First-principles data

r2SCAN0 run on HfO2 (space group P42/nmc) finished: calculated smallest direct gap = 7.549 eV; vs observed: HfO2 (monoclinic, P21/c): smallest direct gap = 5.61 eV (powder, 300 K, diffuse reflectance)
PBE run on ilmenite KSbO₃ finished: calculated smallest direct gap = 2.849 eV
r²SCAN run on In2BAlN4 (space group I-4), +2% biaxial strain in the (001) plane, other dimensions held finished: calculated smallest direct gap = 1.595 eV
PBE run on zinc-blende ZnO, +1.6% uniaxial strain along [111] finished: calculated smallest direct gap = 0.629 eV; vs observed: unstrained ZnO (zinc blende, F-43m): band gap = 3.27 eV
HSE06 run on indium arsenide (InAs), -3% biaxial strain in the (001) plane finished: calculated smallest direct gap = 0.463 eV; vs observed: unstrained InAs (zinc blende, F-43m): band gap = 0.36 eV
PBEsol run on zinc-blende InP (space group F-43m) finished: calculated smallest direct gap = 0.556 eV; vs observed: band gap = 1.34 eV (298 K)
rev-vdW-DF2 run on Pb8SSe7 (space group Amm2), -1% uniaxial strain along [100] finished: calculated smallest direct gap = 0.269 eV
PBEsol run on cassiterite (SnO₂) finished: calculated smallest direct gap = 0.548 eV; vs observed: band gap = 3.64 eV
HSEsol run on S1 Se1 Zr1, ultrathin sheet finished: calculated smallest direct gap = 1.211 eV
PBE run on scandium indium gallium nitride (ScInGaN₃) (space group C2/c) finished: calculated smallest direct gap = 1.562 eV
GW (G₀W₀@PBE) run on gallium aluminum phosphide (Ga₂AlP₃) (space group P3m1), +2.4% uniaxial strain along [1-100] finished: calculated smallest direct gap = 2.516 eV
HSE06@PBE run on barium strontium zirconium oxide (Ba₄SrZr₅O₁₅) (space group Cmmm) finished: calculated smallest direct gap = 5.176 eV
HSE06@PBE run on 2H-MoTe2 (space group P63/mmc), +2% biaxial strain in the (0001) plane, other dimensions held finished: calculated smallest direct gap = 1.371 eV; vs observed: MoTe2 (P63/mmc): smallest direct gap = 1.06 eV (roughly, as the A exciton's energy, at an unstated temperature, by spectroscopic ellipsometry, on exfoliated multilayer flakes)
PBEsol run on cubic KAlO₂ finished: calculated smallest direct gap = 2.891 eV
GW (G₀W₀@PBE) run on barium strontium oxide (BaSrO₂) (space group R3̄m) finished: calculated smallest direct gap = 4.019 eV
LDA run on C2 Ge1 Si1 (space group P3m1) finished: calculated smallest direct gap = 3.788 eV